DFT results

Experiment gives unstrained Ga2Se3 (Cc) a volume of 24.56 Å³/atom (diffraction). We ran DFT (PBEsol) on beta-Ga2Se3 (Cc) (+4.5% biaxial strain in the (010) plane) and found that its volume is 26.1 A^3/atom.
When HfCoNiSi$_3$ (R3m) is calculated with DFT (r2SCAN) (remark: without LO-TO splitting), the maximum zone-center phonon frequency (no LO-TO splitting) is 348 cm⁻¹.